DFT results

V<sub>3</sub>Ta<sub>2</sub> (Fmmm, No. 69), P = 4 GPa
functional: GGA-PBEsol
lowest optical phonon at the zone centre (negative if imaginary): 58.92 cm⁻¹

Cu<sub>2</sub>BeBr<sub>4</sub> (I-42m, No. 121)
functional: M06-SX
calculated band gap: 3.98 eV

TlRbS (R3m, No. 160)
functional: revTPSS
calculated band gap: 1.65 eV

Ga<sub>3</sub>PdIr<sub>2</sub> (P4/mmm, No. 123)
functional: r²SCAN
volume: 14.1 Å³/atom

Mo<sub>2</sub>WTaN<sub>4</sub> (P-3m1, No. 164), P = 6 GPa
functional: GGA-PBEsol
volume: 9.9 Å³/atom

InLaLi<sub>2</sub>Te<sub>4</sub> (P2/m, No. 10)
functional: r²SCAN
volume: 29.8 Å³/atom

CuAl2-type NiZr<sub>2</sub>
functional: HSE
remark: without LO-TO splitting
highest zone-center phonon frequency: 206 cm-1

CsCN (Pmmn, No. 59)
functional: PET-MAD-S 1.6+D3(BJ) (machine-learned potential)
lowest optical phonon at the zone centre (negative if imaginary): 32.51 cm⁻¹

Cu2MnSnSSe3 (Cm)
functional: r²SCAN
density of states within about 0.2 eV of the Fermi level: 0.035 states/eV per atom
spin polarisation near the Fermi level: 61.88 %
largest spin moment on one atom: 4.328 μB

AlCuAg<sub>2</sub> (P4mm, No. 99)
functional: LDA
formation energy: -0.10 eV/atom

pyrite-type MgTe<sub>2</sub> (Pa-3, No. 205)
functional: HSE
remark: doubtful: it includes the strain energy of another functional's geometry
formation energy: -0.71 eV/atom

PdSe<sub>2</sub> (P2<sub>1</sub>/c, No. 14), P = 1 GPa
functional: vdW-DF3-opt2
volume: 20.9 Å³/atom
lab value: PdSe2 (Pbca) at ambient pressure: volume 21.20 Å³/atom (diffraction)

normal spinel SnZn<sub>2</sub>O<sub>4</sub>
functional: HSE
volume: 11.5 Å³/atom

RbCsS<sub>2</sub> (Pmc2<sub>1</sub>, No. 26)
functional: LDA
calculated band gap: 1.58 eV

Au<sub>2</sub>Ni<sub>4</sub>MnMgN<sub>2</sub> (I4/mmm, No. 139)
functional: GGA-PBEsol
remark: not the ground state
net magnetic moment: 0.35 μB/atom

bixbyite In<sub>2</sub>O<sub>3</sub> (Ia-3, No. 206), ε<sub>biax</sub> = +3% in the (111) plane
functional: HSE
calculated band gap: 2.37 eV
lab value: unstrained In2O3 (Ia-3): optical gap 3.7 eV (roughly, the onset of strong absorption, above a weak onset, at an unstated temperature)

TaKO<sub>3</sub> (Pm-3m, No. 221), -2% uniaxial strain parallel to [111]
functional: r²SCAN
lattice constant a: 3.979 Å
density: 7.068 g/cm³
mean distance to the nearest neighbour: 2.150 Å
shortest distance from Ta to its first shell of neighbours: 1.990 Å
longest distance from Ta to its first shell of neighbours: 1.990 Å
mean transverse strain: 0.570 %
lab value: unstrained TaKO3 (cubic perovskite, Pm-3m): a = 3.989 Å, density 7.022 g/cm³ (calculated from crystal structure)

Ni<sub>2</sub>Lu<sub>2</sub>GeSi (P-6m2, No. 187), in the La<sub>2</sub>Ni<sub>2</sub>GeSi lattice
functional: revTPSS
density of states within about 0.2 eV of the Fermi level: 0.828 states/eV per atom

hexagonal CoMnGe (P6<sub>3</sub>/mmc, No. 194), ε<sub>biax</sub> = +2.4% in the (10-10) plane
functional: PET-OMat-S (machine-learned potential)
remark: without LO-TO splitting
highest zone-center phonon frequency: 283 cm-1

Al<sub>2</sub>Ag<sub>2</sub>Se<sub>2</sub>TeS (P1, No. 1)
functional: GGA-PBEsol
remark: doubtful
mean electronic relative permittivity: 7.593
long-wavelength refractive index (mean over directions): 2.756

GaCd<sub>2</sub>Ag (R3m, No. 160)
functional: LDA
volume: 18.4 Å³/atom

Zr2TaRu6In3 (Cmmm)
functional: MACE-MPA-0 (machine-learned potential)
formation energy: -0.35 eV/atom

NiCuBa<sub>2</sub>Ge<sub>6</sub> (Amm2, No. 38), P = 8 GPa
functional: r²SCAN
lowest optical phonon at the zone centre (negative if imaginary): 88.40 cm⁻¹

Pb4CdSnSe6 (P-3m1)
functional: r²SCAN
remark: without LO-TO splitting
highest zone-center phonon frequency: 158 cm-1